Calculated properties

PBEsol+U gives KZn2BO3Br2 (R32) (remark: doubtful) a hole effective mass (harmonic mean over directions) of 2.164 m_0.

r2SCAN meta-GGA predicts that Cd2HgSeS2 (Imm2) has a max. Γ phonon freq. (computed cell) of 277.8 cm^-1.

DFT (PBEsol) predicts that Cu$_2$SnSiO$_6$ (Pmm2) (+0.75% [100]/[010] shear strain) (remark: not the ground state; doubtful: it relaxed to a cell whose proportions differ from the given one's by over 8%) has a calculated electronic band gap of 0.0 eV.

r2SCAN meta-GGA predicts that MgHgZn$_2$Te$_4$ (P3m1) (-3% (0001) biaxial strain) has a V/N of 30 Å^3/atom.

DFT (PBEsol) gives Sr$_2$Zn$_3$ (Immm) (remark: without LO-TO splitting) a highest Γ-point phonon frequency of 188 cm^-1.

Stillinger-Weber (force field) predicts that HgZn$_3$Se$_2$Te$_2$ (R3m) (uniaxial strain ε = +2% along [1$\bar{1}$00]) has a V/N of 27 Å^3/atom.

DFT-LDA predicts that PtNiAgAl$_3$ (P4mm) has a V/N of 14 Å^3/atom.

rSCAN gives L12 MnNi$_3$ (Pm$\bar{3}$m) (+0.8% (001) biaxial strain) a near-Fermi-level density of states (DOS, window half-width ≈ 0.2 eV) of 0.503 states/eV per atom, an avg. Fermi velocity v$_F$ of 4.569 10⁵ m/s, a degree of spin polarisation around E$_F$ of -29.13 % and a maximum atom-resolved spin moment of 3.623 μB. In experiments on unstrained MnNi3 (Pm-3m), the ordered moment is 3.2 μB (for Mn, ordered alloy).

r2SCAN meta-GGA predicts that VRh$_3$ (Pm$\bar{3}$m) (uniaxial strain ε = +1.5% along [111]) has a V/N of 14 Å^3/atom. Experimentally, unstrained VRh3 (Pm-3m) has a volume of 13.55 Å³/atom (diffraction).

rSCAN predicts that Sc$_2$InN$_3$ (P$\bar{3}$m1) (uniaxial strain ε = +0.5% along [0001]) has a strain energy of 0.313 meV per atom and a uniaxial tensile stress (negative in compression) of 1.732 GPa.

DFT (PBEsol) gives RbCsI$_2$Se$_6$ (Pm) (remark: without LO-TO splitting) a highest Γ-point phonon frequency of 304 cm^-1.

DFT (PBEsol) predicts that BaAg$_3$Ga (I4mm) has a near-Fermi-level density of states (DOS, window half-width ≈ 0.4 eV) of 0.485 states/eV per atom and a max. Γ phonon freq. (computed cell) of 176.4 cm^-1.

PET-OMAD-S (machine-learned potential) gives Sr$_2$MgBN$_3$ (P4/mmm) (remark: without LO-TO splitting) a highest Γ-point phonon frequency of 1725 cm^-1.

r²SCAN+D3(BJ) gives epsilon-InSe (uniaxial strain ε = -1% along [0001]) (remark: without LO-TO splitting) a highest Γ-point phonon frequency of 229 cm^-1. Experimentally, unstrained InSe (P-6m2) has a highest zone-centre phonon of 226 cm⁻¹ (Raman scattering).

r²SCAN+D4+SOC gives FrLi$_3$S$_2$ (P$\bar{3}$m1) (-2% (10$\bar{1}$0) biaxial strain) a strain energy of 1.019 meV per atom and a half-trace of the in-plane stress tensor (compression negative) of -0.259 GPa.

r²SCAN-L gives SbSO (I4/mmm) a near-Fermi-level density of states (DOS, window half-width ≈ 0.2 eV) of 0.078 states/eV per atom.